Simulation summary

Formula; Symmetry; Case; lab value; Functional; Remark; Result
Zr2NiIn; No. 123; -; -; r2SCAN meta-GGA; doubtful; density of states N(E) averaged over approximately E_F ± 0.2 eV 0.995 states/eV per atom
PtO2; P63mc; -1% biaxial strain in the (0001) plane; -; HSE06+D3(BJ); -; calculated minimum direct band gap 3.574 eV
TaMo3Ru4Au4; No. 44; -; -; r2SCAN+SOC; doubtful: it includes the strain energy of another functional's geometry; E_mix (ref. TaRuAu and MoRuAu, both I4mm) 6.071 meV atom⁻¹
Al6P3As2Sb; No. 156; -; -; PET-MAD-S 1.6 (machine-learned potential); -; "single-crystal elastic constant C44 33.55 GPa; Poisson's ratio ν_H in the Hill approximation 0.264; Vickers hardness predicted by an empirical model 5.967 GPa; polycrystalline longitudinal sound velocity 6.200 km s⁻¹; transverse sound velocity v_t of the polycrystalline aggregate 3.509 km s⁻¹; elastic Debye temperature θ_D 410.3 K"
Mg6InAl; Amm2; -; -; HSE06 hybrid DFT; -; ΔE_f -0.01 eV/atom
Ca2AuPd; No. 225; -; -; PET-OMat-S (machine-learned potential); -; V/N 23.3 Å³ per atom
BiF3; Cmcm; -; BiF3 (cubic, Fm-3m): refractive index 1.74 (at 589 nm); HSE06+BSE; -; "E_b^exc of the direct-exciton ground state 0.708 eV; E_opt (first bright exciton) 5.950 eV; BSE refractive index at 589 nm 2.005"
Hf4CuZn; No. 123; -; -; MACE-MPA-0 (machine-learned potential); -; V/N 19.3 Å³ per atom
Mg2CdZnSe4; No. 121; -; -; PBEsol+D3(BJ)+U; -; calculated minimum direct band gap 1.783 eV
S; No. 63; under 8 GPa pressure; S (Fddd) at ambient pressure: volume 25.76 Å³/atom (298 K, diffraction); r2SCAN+D3(BJ); -; V/N 18.9 Å³ per atom
MgCdZn2; No. 139; -; -; DFT (PBEsol); -; "ab-plane ρ × λ 8.227 10⁻¹⁶ Ω m²; ρ × λ parallel to the c axis 7.284 10⁻¹⁶ Ω m²; Poisson's ratio ν_H in the Hill approximation 0.397; polycrystalline longitudinal sound velocity 3.548 km s⁻¹; transverse sound velocity v_t of the polycrystalline aggregate 1.468 km s⁻¹; elastic Debye temperature θ_D 191.1 K"
A-type Y2O3; No. 164; -; Y2O3 (Ia-3): band gap 5.6 eV (approximate); TASK; -; calculated minimum direct band gap 6.312 eV